{"formula": "Pd2Ni2GeSi3", "sg": "Pm", "xc": "AM05", "volume [Å³ per atom]": 14}
{"formula": "Pt2O", "sg": "P-3m1", "xc": "RPBE", "volume [Å³ per atom]": 14}
{"formula": "TiIrCo2Si4", "sg": "Pm", "case": "at 16 GPa", "xc": "PET-OMAD-S (machine-learned potential)", "volume [Å³ per atom]": 11}
{"formula": "Li4ZrTiSi2O10", "sg": "P4mm", "xc": "PBEsol", "volume [Å³ per atom]": 11}
{"formula": "CdSn2Se2Te", "sg": "C2/c", "case": "56% unlike-species pairs, C2 ordering", "xc": "PET-OMat-S (machine-learned potential)", "volume [Å³ per atom]": 29}
{"formula": "AsTe", "sg": "P63/mmc", "case": "started as NiAs type", "xc": "PBE", "volume [Å³ per atom]": 26}
{"formula": "ordered Ga0.5Al0.5N", "sg": "P3m1", "xc": "SevenNet-0 (machine-learned potential)", "volume [Å³ per atom]": 11}
{"formula": "BaSc2HfO6", "sg": "I-42m", "xc": "SevenNet-0 (machine-learned potential)", "volume [Å³ per atom]": 13}
{"formula": "Ba2SnTe4", "sg": "I4/mmm", "xc": "PBEsol", "volume [Å³ per atom]": 39}
{"formula": "Mn3NiV8O16", "sg": "Cm", "xc": "PBE+U", "volume [Å³ per atom]": 12}
{"formula": "B4N3Sb", "sg": "Cm", "xc": "GFN1-xTB (tight binding)", "volume [Å³ per atom]": 10}
{"formula": "LaGa2", "sg": "P6/mmm", "xc": "PBEsol", "volume [Å³ per atom]": 23, "experiment": "volume 23.72 Å³/atom (293 K, diffraction)"}
{"formula": "TiHfCN", "sg": "R-3m", "case": "-2% uniaxial strain along [11-20]", "xc": "PET-OMAD-S (machine-learned potential)", "volume [Å³ per atom]": 11}
{"formula": "Sr2Hf2SiCl5", "sg": "Immm", "xc": "PBEsol", "volume [Å³ per atom]": 24}
{"formula": "Fe2MnNi", "sg": "P2/m", "xc": "PBE", "remark": "not the ground state", "volume [Å³ per atom]": 11}
{"formula": "zinc-blende Sn0.5Ge0.5", "xc": "optB86b-vdW", "volume [Å³ per atom]": 29}
{"formula": "Ti3LaB", "sg": "Pm-3m", "xc": "LDA", "volume [Å³ per atom]": 17}
{"formula": "SrAlSn", "sg": "P63/mmc", "xc": "MACE-MPA-0 (machine-learned potential)", "volume [Å³ per atom]": 29}
{"formula": "ordered InAs0.5Sb0.5", "sg": "P3m1", "xc": "PBE", "volume [Å³ per atom]": 33}
{"formula": "HfTaSi2", "sg": "R-3m", "xc": "PET-OMat-S (machine-learned potential)", "volume [Å³ per atom]": 18}
{"formula": "BaHfO2S", "sg": "P4/mmm", "xc": "PBEsol", "volume [Å³ per atom]": 18}
{"formula": "Ba2ZrTiO6", "sg": "P4/mmm", "case": "-1.5% (110) biaxial strain", "xc": "rigid-ion Morse (force field)", "volume [Å³ per atom]": 14}
{"formula": "Ti3VO8", "sg": "Cm", "case": "-1% biaxial strain in the (001) plane", "xc": "PET-OMat-S (machine-learned potential)", "volume [Å³ per atom]": 12}
{"formula": "Ba3Al2Si2", "sg": "Immm", "case": "-1% (001) biaxial strain", "xc": "r2SCAN", "volume [Å³ per atom]": 31, "experiment": "unstrained Ba3Al2Si2 (Immm): volume 29.86 Å³/atom (diffraction)"}
{"formula": "gray tin (Sn)", "xc": "SCAN", "volume [Å³ per atom]": 35, "experiment": "volume 34.19 Å³/atom (diffraction)"}
{"formula": "hedenbergite (CaFeSi2O6)", "case": "magnetic ordering: ferromagnetic", "xc": "PBEsol", "volume [Å³ per atom]": 11, "experiment": "CaFeSi2O6 (C2/c): volume 11.25 Å³/atom (diffraction)"}
{"formula": "AgInS2", "sg": "I4/mcm", "xc": "r2SCAN", "volume [Å³ per atom]": 21, "experiment": "AgInS2 (R-3m): volume 19.76 Å³/atom (diffraction)"}
{"formula": "In3BN4", "sg": "P3m1", "xc": "GFN1-xTB (tight binding)", "volume [Å³ per atom]": 14}
{"formula": "defect stannite ZnIn2Se4", "sg": "I-42m", "xc": "PBE", "volume [Å³ per atom]": 28, "experiment": "ZnIn2Se4 (I-4): volume 26.60 Å³/atom (diffraction)"}
{"formula": "MnFe2NiO6", "sg": "P-1", "xc": "PBE+U", "volume [Å³ per atom]": 10}
{"formula": "Cu2Bi2PNCl2", "sg": "R3m", "case": "pressurized to 1.5 GPa", "xc": "LDA", "volume [Å³ per atom]": 18}
{"formula": "In3GaPAs3", "sg": "Pm", "xc": "SCAN", "volume [Å³ per atom]": 26}